Simulation summary

1. rock-salt ScN (Fm3̄m, No. 225): PET-OMat-S (machine-learned potential) bulk elastic modulus 196 GPa [measured: bulk modulus 221 GPa (powder, synchrotron XRD in a diamond anvil cell to 53.9 GPa)]
2. PdAu₂Al₆(001) slab (Immm, No. 71), 19.0 Å film: LDA (VWN) electronic density of states near the Fermi level (within about 0.2 eV) 0.414 states/eV per atom
3. H₂P₂ZrO₆ (P3̄, No. 147), ultrathin sheet, 2 layers: rVV10 ionization potential 6.8 eV
4. TiV₂Mo, film with its surfaces parallel to the (110) planes, about 9 Å thick, with Zr for the outermost Ti: DFT (r2SCAN) workfunction 4.2 eV
5. U3Si (I4/mcm), (101) surface, 7.3 Å film: MACE-MPA-0 (machine-learned potential) γ_surf 1.6 J/m²
6. Am4AsP3 (Pm-3m): DFT (PBEsol) magnetic moment 3.0 μ_B/atom
7. V5Ga3 (I-4m2): hybrid DFT (HSE06) electronic density of states near the Fermi level (within about 0.4 eV) 0.434 states/eV per atom
8. ordered Mg₀.₂₅Zn₀.₇₅S (I4̄2m, No. 121), substitutional antimony on the sulfur site, 1 in 16: MACE-MPA-0 (machine-learned potential) substitution energy 3.1 eV
9. SrRh₆SbAs₃ (P6̄m2, No. 187), neutral strontium interstitial, 33-atom cell, from the pure elements: DFT (PBEsol) defect formation energy 5.9 eV
10. RbUCuS3 (Cmcm), Se substituting for S (5-fold site), 1 in 18: DFT (LDA) (remark: doubtful: it includes the strain energy of another functional's geometry) substitution energy 0.5 eV
11. Y2Ni4SnGe3 (P-4m2), neutral Ge-on-Ni antisite (site 2 of 3), 30-atom cell, from the pure elements: r2SCAN+rVV10 (remark: doubtful) defect formation energy 0.9 eV
12. Mg₂AgGaS₄(100) slab (I4̄2m, No. 121), 14.2 Å film: TASK ionization potential 6.6 eV
13. Sr6SiSn2 (P-62m): DFT (PBEsol) Voigt–Reuss–Hill shear modulus 18.46 GPa, Hill Young's modulus EH 45.91 GPa, c11 51.24 GPa, c12 21.54 GPa, c13 16.78 GPa, c33 55.82 GPa
14. C15 ZrCo2 (Fd-3m), La substituting for Zr, 1 in 8: DFT (r2SCAN) unit-cell parameter a 6.887 Å, ⟨d⟩ from the doped site to its 16 NNs 2.955 Å, volumetric strain based on volume per atom 2.052 %
15. TiSnPt₂Se₈ (P1̄, No. 2): MS-B86bl electronic density of states near the Fermi level (within about 0.4 eV) 0.233 states/eV per atom
16. AgCu2I4 (I-4), Br substituting for I, 1 in 20: TM (remark: doubtful: it includes the strain energy of another functional's geometry) substitution energy -0.1 eV